[r²SCAN] BaCa₂MnPHF₄ (P4/nmm): E_form = -2.88 eV per atom
[r²SCAN] orthorhombic dicalcium silicide: E_form = -0.55 eV per atom [experimental value: formation enthalpy -168 kJ/mol, or -0.5804 eV/atom (powder, 298 K, Knudsen effusion mass spectrometry and microbalance)]
[r2SCAN+U] ZrV₂O₅ (Cc): E_form = -2.94 eV per atom
[r²SCAN] Y₂ZrO₅ (Pnma): E_form = -3.82 eV per atom
[r²SCAN] LiCaP (P6₃/mmc): E_form = -1.17 eV per atom
[r²SCAN] ThNbB4 (Cmmm): E_form = -0.66 eV per atom
[r²SCAN] InWO₃ (Pmc2₁): E_form = -1.84 eV per atom
[r²SCAN] SrYPd2Bi3 (Pmm2): E_form = -0.80 eV per atom
[r²SCAN] Ag₃O (P3̄m1): E_form = 0.00 eV per atom
[r²SCAN] LaGaWO₆ (Pmmn): E_form = -2.72 eV per atom
[r2SCAN+U] Ba2FeCrO5 (P-3m1): E_form = -2.50 eV per atom
[r²SCAN] Ca₅NiPd₂N₂ (P4/mmm): E_form = -0.72 eV per atom